Calculated properties

Calculations on ScZrC (Pmmn) with r2SCAN meta-GGA yield a volume of 17.4 Å³ per atom. With r2SCAN+rVV10, we obtain for the (110) face of MgBeSe₂ (Pna2₁) an ionization potential of 6.63 eV. With r2SCAN meta-GGA, we obtain for Sr₈Ca₈Y₇Ru₈AsO₄₈ (P1) a volume of 13.2 Å³ per atom. With the study of adsorption in BEEF-vdW (on RPBE's structures), we obtain for the (11-21) face of hexagonal NbSi₂ (slab: large) a spread of the adsorption energy of H over BEEF-vdW's ensemble of 0.09 eV. With r2SCANh, we obtain for AgIn₈GaAl₆O₂₄ (P3m1) a calculated band gap with spin-orbit coupling of 1.86 eV, a density of 6.13 g/cm³ and an energy above competing phases of 70 meV/atom. With r2SCAN+U, we obtain for NaCaMg₄Cr₄Si₅O₂₀(AsO₄) (I-4c2) a bulk modulus of 139 GPa. Calculations on the (21-30) face of Bi₂Se₃ (P6₃mc) with r2SCAN+rVV10 yield a surface energy of 0.51 J/m². With r2SCAN+rVV10, we obtain for Na₂₆Mg₂₆RhBi₂₅ (P4) (without spin polarization) a volume of 28.4 Å³ per atom. Calculations on ZrTc₄Ge₂ (C2/m) with r2SCAN meta-GGA yield a density of 9.38 g/cm³, a cohesive energy of 5.73 eV/atom and a states at Fermi level of 0.693 per eV per atom. With r2SCAN meta-GGA, we obtain for Ho₂InGe₂ (P4/mbm) an energy of formation of -0.80 eV per atom. With HSE06 hybrid DFT, we obtain for SrSi (P2₁2₁2₁) a calculated band gap of 0.74 eV. With HSE06, as a correction to r2SCAN, we obtain for the (110) surface of Cs3LuH6 (P-1) (remark: about 1.1 eV more on a face of like energy) an ionisation energy by HSE06 at the most stable face of 4.16 eV and an electron affinity by HSE06 of 0.27 eV. With r2SCAN+rVV10, we obtain for Li₃Mg₂Al₇Sb₄Te₈ (P1) a net moment of 0.00 μB per atom. With r2SCAN meta-GGA, we obtain for TiIr2Zn (Fm-3m) a bulk modulus of 250 GPa. With r2SCAN+rVV10, we obtain for Mg3SeS2 (Immm) a static permittivity that screens a point charge of 15.1. Calculations on sulvanite Cu₃NbS₄ with HSE06 hybrid DFT yield a calculated least direct gap of 3.11 eV. With r2SCAN+U, we obtain for FeAuO3 (Pnma) a bulk modulus of 165 GPa. Calculations on K₂Ba₁₀Si₄O₁₉ (P4/m) with r2SCAN meta-GGA yield a volume of 17.2 Å³ per atom. Calculations on ThAuIn (F-43m) with r2SCAN meta-GGA yield a volume of 27.3 Å³ per atom. With r2SCAN+rVV10, we obtain for the (010) surface of AcNbO4 (Cmc21) an ionization potential of 6.56 eV. Calculations on Ca2AgReO6 (P21/c) with r2SCAN meta-GGA yield a calculated band gap of 1.31 eV. Calculations on FeGaO3 (R-3) with HSE06 hybrid DFT yield a calculated least direct gap of 3.48 eV, a density of 5.82 g/cm³ and an energy above competing phases of 44 meV/atom. Experimentally, FeGaO3 (phase not stated) has a density of 5.53 g/cm³ (Ga(2-x)Fe(x)O3 with x about 1, orthorhombic). Experimentally, FeGaO3 (rhombohedral, R3c) has a band gap of 2.26 eV (film, nanostructure, UV-vis absorption). With r2SCAN meta-GGA, we obtain for BiTi₂O₄ (C2/m) a density of 4.93 g/cm³, an energy above competing phases of 138 meV/atom, a cohesive energy of 6.00 eV/atom and a states at Fermi level of 0.24 per eV per atom. Calculations on MnFe2Co3 (P-3m1) with r2SCAN meta-GGA yield a spin polarisation of the current, negative for the minority spin of 97 %, a lowest plasma frequency of any direction of 4.16 eV, a highest plasma frequency of any direction of 4.77 eV, a resistivity times mean free path of 20.8 10⁻¹⁶ Ω m², a resistivity times mean free path, along the best axis of 18.1 10⁻¹⁶ Ω m² and a resistivity times mean free path, along the worst axis of 22.6 10⁻¹⁶ Ω m².